DFT results

Crystal & Symmetry & System & Theory & Result & experiment \\
\hline
SrCl₂ & Pnnm, no. 58 & - & DFT-PBEsol & volume per atom 32.5 Å3/atom & SrCl2 (Fm-3m): volume = 28.23 Å³/atom (diffraction) \\
Rh₃Co₇ & P3m1, no. 156 & biaxial ε∥ = +1%, (0001) plane & DFT-PBEsol & DOS within ~0.2 eV of EF 1.094 states/eV per atom; electron spin polarization in an energy window around EF -21.71 %; maximum local spin moment 1.760 μ_B; mean in-plane stress (negative in compression) 5.034 GPa & - \\